Task: estimate the PBEsol+U result for the strontium magnesium nickel oxide SrMgNi4O8 in I-4m2, tetragonal (spins alternating (100) planes) (remark: doubtful: it includes the strain energy of another functional's geometry).
Answer: energy with respect to the ferromagnetically initialized state -14.16 meV per Ni atom

Q: What does r2SCAN meta-GGA give for B2 Co1 O6 Sn1 in R-3, rhombohedral?
A: The net spin moment is 0.30 Bohr magnetons per atom.
In the lab, B2 Co1 O6 Sn1 (R-3) shows a saturation moment per atom of 0.213 μB (powder, in a saturating field, 1.8 K, saturation magnetization in fields up to 14 T).

Q: What does r2SCAN meta-GGA give for Pb2ZrTiO6 in Fm-3m (at 2.5 GPa)?
A: The D_calc is 8.248 g/cm^3, the average nearest-neighbor distance ⟨dNN⟩ is 2.145 angstrom and the closest interatomic contact involving lead is 2.849 angstrom.

Task: estimate the DFT (PBE) result for Nb3VN4 in Pm-3m.
Answer: cell length a 4.368 angstrom, D_calc 7.687 g/cm^3 and average nearest-neighbor distance ⟨dNN⟩ 2.184 angstrom